First-principles data

compound; space group; system; experiment; method; remark; result
ordered Zr0.5Ti0.5N; P4/mmm; 3 GPa; -; PBE; -; volume per atom 11 Å^3/atom
Se6SnTiZr; -; 2D form, under an in-plane biaxial strain of +1.2%; -; r²SCAN; -; calculated electronic band gap 0.6 eV
cubic perovskite barium titanate; -; biaxially strained by +2% in the (001) plane, cell otherwise fixed; -; PET-OMat-S (machine-learned potential); -; lowest Γ-point phonon frequency excluding acoustic modes (imaginary reported as negative) -326.5 1/cm
AlInN4Sc2; P-4m2; (001) in-plane biaxial strain of +1.5%; -; PBEsol; -; "E_strain 1.807 meV per atom; average in-plane stress (σxx + σyy)/2 (tensile > 0) 1.363 GPa"
ordered InP0.5As0.5; P-4m2; -; -; PET-OMAD-S+D3(BJ) (machine-learned potential); -; K0 64 GPa
Nb3V3Sn2; R32; +1.6% biaxial strain in the (0001) plane, other dimensions held; -; LDA; -; "average distance from each atom to its closest neighbor 2.627 Å; distance from niobium to the closest atom in its first coordination shell 2.560 Å; d_max from Nb to its first coordination shell 3.213 Å"
BLiSe4Si; I-4; -; -; GW (G₀W₀@PBEsol); -; calculated min. direct gap 3.583 eV
AlB2-type lutetium diboride; -; -; -; PBE+rVV10L; -; lowest Γ-point phonon frequency excluding acoustic modes (imaginary reported as negative) 355.2 1/cm
vacancy-ordered double perovskite cesium hexachlorostannate; -; (001) in-plane biaxial strain of +1.5%; unstrained Cs2SnCl6 (vacancy-ordered double perovskite, Fm-3m): band gap = 3.9 eV; AM05; -; calculated electronic band gap 2.8 eV
ordered W0.5Mo0.5S2; P-6m2; uniaxial strain ε = +1.2% along [0001]; -; GFN1-xTB (tight binding); doubtful: it relaxed to a cell whose proportions differ from the given one's by over 8%; "E_strain 0.607 meV per atom; σ (uniaxial, tension positive) 0.907 GPa"
BiAl3O6; Cm; -; -; PBE; -; formation energy -2.2 eV/atom
NaMnF3 (sodium manganese trifluoride); Pnma; -; -; r²SCAN; -; magnetic moment per atom 0.0 μB per atom
Sc2Se3 (scandium(III) selenide); R-3m; -; -; PBE+D3(BJ); without LO-TO splitting; maximum zone-center phonon frequency (no LO-TO splitting) 293 1/cm
ordered Sn0.2Si0.8C; I-4m2; under +5.4% shear between [100] and [001]; -; PBE; doubtful; low-frequency dielectric constant 11
AlAsIn2P2; Cm; +2% uniaxial deformation along [010], cell otherwise fixed; -; LDA; -; "E_strain 3.752 meV per atom; σ (uniaxial, tension positive) 2.442 GPa"
BeGeSb2; P3m1; -; -; PBEsol; -; volume per atom 25 Å^3/atom
NbSnS4; -; sheet, +1.5% uniaxial strain in its plane, at right angles to a shortest lattice vector, other dimensions held; -; PBEsol; -; vacuum work function 5.7 eV
AsBPSb; R3m; -; -; HSEsol+SOC; -; calculated electronic band gap 0.0 eV
TiWCo4; F-43m; -; -; PBE; doubtful: it includes the strain energy of another functional's geometry; formation energy -0.1 eV/atom
Se2Te2Zr5; C2/m; -; -; LDA; -; DOS within ~0.2 eV of EF 0.596 states/eV per atom
C2GePb; R3m; -; -; RPBE; -; volume per atom 19 Å^3/atom
CoNiSi3Ti; R3m; (0001) in-plane biaxial strain of +2%; -; revPBE; -; calculated electronic band gap 0.0 eV
SnHgSeTe; R3m; -; -; r2SCAN+rVV10+SOC; doubtful: it includes the strain energy of another functional's geometry; formation energy -0.2 eV/atom
HfZrO4; I41/a; -0.8% uniaxial strain along [001]; -; PBE; -; calculated min. direct gap 4.393 eV
AlBN2; Amm2; 1 GPa; -; rVV10; -; hole effective mass (harmonic mean over directions) 1.718 mₑ
double perovskite Ba2CaO6Os; -; (111) in-plane biaxial strain of +1%; -; PBE; not the ground state; "DOS within ~0.2 eV of EF 0.482 states/eV per atom; spin polarization around the Fermi energy 77.45 %; largest on-site spin moment 1.162 μ_B"
Ag2AlGaS4; Fmm2; -; -; HSEsol; doubtful: it includes the strain energy of another functional's geometry; energy difference ΔE with respect to the I-4 ordered configuration 35.11 meV per atom
CoFeMnNi; Pmm2; (001) in-plane biaxial strain of +0.8%; -; PBEsol; -; volume per atom 10 Å^3/atom
AuCrS2; P-3m1; on the lattice of AuCrSe2; -; PBE; -; "average distance from each atom to its closest neighbor 2.646 Å; average S-site bond length (6 nearest neighbors) 2.726 Å"
B3 hafnium nitride; -; -; "HfN (Fm-3m): Young's modulus = 420 GPa (ceramic, 298 K, stoichiometric, porosity unknown), Poisson's ratio = 0.28 (sound velocity); HfN (cubic, Fm-3m): shear modulus = 202 GPa"; RPBE; -; "DOS within ~0.2 eV of EF 0.323 states/eV per atom; average electron speed at the Fermi level 7.397 10⁵ m/s; GH 83.83 GPa; E_Hill 219.3 GPa; relative energy (rocksalt phase = 0) 223.3 meV per atom; Poisson's ratio from the Hill-averaged bulk and shear moduli 0.308"
Ba3OP2Zn; P4/mmm; -; -; MACE-MPA-0 (machine-learned potential); without LO-TO splitting; maximum zone-center phonon frequency (no LO-TO splitting) 438 1/cm
Al3AsP2; Imm2; same cell size and shape as Ga3P2As; -; PBEsol; -; K0 88 GPa